Calculated properties

crystal & space group & theory & result & measured \\
\hline
monoclinic Ti2BaO5 & C2/m, monoclinic & GGA-PBEsol & computed band gap 1.84 eV & Ti2BaO5 (C2): optical gap = 3.4 eV (roughly, at an unstated temperature, from the optical absorption edge, on a single crystal) \\
tetragonal Al6IrY & P4/mmm, tetragonal & r2SCAN-L & density of states within about 0.2 eV of the Fermi level 0.336 states/eV per atom & - \\